First-principles data

compound; symmetry; system; method; remark; result; lab value
tetragonal ScZrTi2P2(100) slab; I4mm; 3.7-Å-thick slab; N12; -; workfunction 3.21 eV; -
tetragonal ErV2Ga4; I4/mmm; -; CHGNet 0.3.0 (machine-learned potential); -; volume per atom 16.2 Å3/atom; volume 16.22 Å³/atom (diffraction)
cubic TiRuRhIn; F-43m; neutral Ti-on-In antisite defect, supercell size: 32 atoms; r2SCAN meta-GGA; -; near-Fermi-level density of states (DOS, window half-width ≈ 0.4 eV) 0.411 states/eV per atom; -
rhombohedral Sr2CuSi; R3m; K atom occupying a Sr lattice site (site 2 of 2), site fraction 1/26; HISS; -; near-Fermi-level density of states (DOS, window half-width ≈ 0.4 eV) 0.491 states/eV per atom; -
rhombohedral In5Al3As4Sb4; R3m; neutral In monovacancy (site 1 of 5), supercell size: 64 atoms; GGA-PBEsol; -; calculated HOMO-LUMO energy gap ΔEHL 0.000 eV; -
orthorhombic W4NiIr5Co6; Cmc21; widely separated impurity pair; r2SCAN+rVV10; -; "near-Fermi-level density of states (DOS, window half-width ≈ 0.4 eV) 0.548 states/eV per atom; spin polarization P close to the Fermi level 9.67 %; total spin magnetic moment of the cell 12.67 μB; maximum local spin moment 1.467 μB"; -
tetragonal Ti2CoAl; I4/mmm; neutral Al-on-Co antisite defect, supercell size: 32 atoms; GGA-PBEsol; -; "near-Fermi-level density of states (DOS, window half-width ≈ 0.4 eV) 1.030 states/eV per atom; spin polarization P close to the Fermi level 2.28 %; total spin magnetic moment of the cell 2.095 μB; maximum local spin moment 0.533 μB"; -
monoclinic AuCuNi3Sn2(010) slab; Cm; 3.9-Å-thick slab; HSE06 hybrid DFT; -; near-Fermi-level density of states (DOS, window half-width ≈ 0.2 eV) 0.603 states/eV per atom; -
tetragonal La2AgGa2; P4/mbm; -; GGA-PBEsol; -; volume per atom 23.8 Å3/atom; -
monoclinic Ba2Ti3Se8(110) slab; C2/m; 13.2-Å-thick slab; HSE06 hybrid DFT; -; calculated band gap Eg 1.65 eV; -
monoclinic CuC4N2H4Cl2; C2/m; 2D slab, 1-layer; r2SCAN+D3(BJ)-ATM; -; "directional harmonic mean hole mass ⟨1/mh*⟩⁻¹ 1.489 m₀; maximum local spin moment 0.611 μB"; -
tetragonal ZrMo4(100) slab; I4/m; 14.3-Å-thick slab; DFT-LDA; doubtful: it includes the strain energy of another functional's geometry; surface energy σ 2.89 J m-2; -